compound	symmetry	case	experiment	method	remark	result
SrCd2As2	P-3m1	(0001)-plane biaxial strain: +2.4%, cell clamped out of plane	-	GGA-PBEsol	-	mean nearest-neighbour (NN) spacing 2.849 Å; shortest As–X distance (X in the first shell) 2.760 Å; distance from arsenic to the furthest atom in its first coordination sphere 3.204 Å
AlGa3N4	Cm	-	AlGa3N4 (alloy, P63mc): band gap 3.95 eV (film, 106 nm, 300 K, spectroscopic ellipsometry)	PBE0@PBE	-	calculated Eg^dir 4.588 eV
In4Te2SeS	P3m1	(0001)-plane biaxial strain: +1.5%	-	DFT-LDA	doubtful: the gap is so narrow that the bands may be crossed or inverted	calculated band gap Eg 0.06 eV
rocksalt SnTe	-	-	formation enthalpy -60.7 kJ/mol, or -0.315 eV/atom (298 K)	vdW-DF-cx	-	heat of formation -0.32 eV per atom
ordered W0.5Mo0.5Se2	P-6m2	(0001)-plane biaxial strain: +0.8%	W0.5Mo0.5Se2 (monolayer, P63/mmc): optical gap 1.57 eV (monolayer, 300 K, photoluminescence)	PBEsol0	-	calculated band gap Eg 2.01 eV
In3Al2As2Sb3	Imm2	-	-	r²SCAN	doubtful: it includes the strain energy of another functional's geometry	heat of formation -0.29 eV per atom
beta-PbO	-	+6.75% shear, axes [001] and [100]	unstrained PbO (P4/nmm): smallest direct gap 2.84 eV (300 K, optical absorption)	HSE06@PBE	-	calculated Eg^dir 2.992 eV
Mo2Ti3N5	I4/mmm	-	-	r²SCAN	-	heat of formation -1.27 eV per atom
ScCoP	Pnma	-	a = 6.268, b = 3.75, c = 7.05 Å (X-ray diffraction, on the paper's own axes)	GGA-PBE	-	lattice parameter a 6.270 Å; lattice constant b 3.750 Å; lattice parameter c 6.999 Å
WSiC2	P63mc	-	-	PET-OMat-S (machine-learned potential)	-	bulk modulus B0 218 GPa
CuZn3O4	C2/m	-	-	DFT-LDA	-	magnetization M 0.11 μ_B/atom
CaCdF4	P4/mmm	(100)-plane biaxial strain: +1.6%	-	revPBE	-	hole effective mass (harmonic mean over directions) 2.067 m₀
face-centered cubic Co	-	(001)-plane biaxial strain: +2.4%, cell clamped out of plane	Co (cubic close-packed (fcc), nanocrystalline, Fm-3m): ordered moment 1.8 μB (film, 21.6 nm, for Co, 300 K, SQUID magnetometry)	GGA-PBE	-	density of states within about 0.2 eV of the Fermi energy 1.232 states/eV per atom; average band velocity magnitude at EF 3.598 10⁵ m/s; spin polarization P close to the Fermi level -74.28 %; maximum atom-resolved spin moment 1.761 Bohr magnetons; energy relative to the unstrained structure 16.97 meV/atom; average in-plane normal stress (+ tensile, − compressive) 9.981 GPa
ordered W0.75Mo0.25Te2	P-6m2	-	-	DFT-LDA	-	calculated Eg^dir 0.876 eV
CoRhAl2	P4/mmm	-	-	PET-OMat-S (machine-learned potential)	without LO-TO splitting	highest-frequency Γ mode without LO–TO splitting 403 1/cm
RuIr3O8	R-3	(0001)-plane biaxial strain: -0.8%	-	AM05	-	energy relative to the unstrained structure 2.580 meV/atom; average in-plane normal stress (+ tensile, − compressive) -5.122 GPa
Sn2Si4C3Ge3	Cm	-	-	SCAN	doubtful: it includes the strain energy of another functional's geometry	heat of formation 0.40 eV per atom
NiW	Pmm2	(001)-plane biaxial strain: -0.5%	-	GGA-PBEsol	-	volume 13.0 Å³ per atom
LiCu3In2	P-3m1	-	-	GGA-PBE	-	lattice parameter a 4.245 Å; lattice parameter c 14.47 Å; crystal density 6.280 g/cm³; mean nearest-neighbour (NN) spacing 2.547 Å
TaVS5	I4mm	external pressure of 1 GPa	-	GGA-PBEsol	-	density of states within about 0.2 eV of the Fermi energy 0.558 states/eV per atom
YLaAl2O6	P21/c	fixed YLuAl2O6 cell	-	r²SCAN	-	electron effective mass m* 0.55 m₀
Ag2I3	R-3c	-	-	GGA-PBEsol	-	density of states within about 0.2 eV of the Fermi energy 1.008 states/eV per atom
MgCuO2	P4mm	-	-	DFT-LDA	doubtful: it relaxed to a cell whose proportions differ from the given one's by over 8%	volume 11.1 Å³ per atom
GaSbSTe2	R3m	-	-	PET-OMat-S+D3(BJ) (machine-learned potential)	without LO-TO splitting	highest-frequency Γ mode without LO–TO splitting 224 1/cm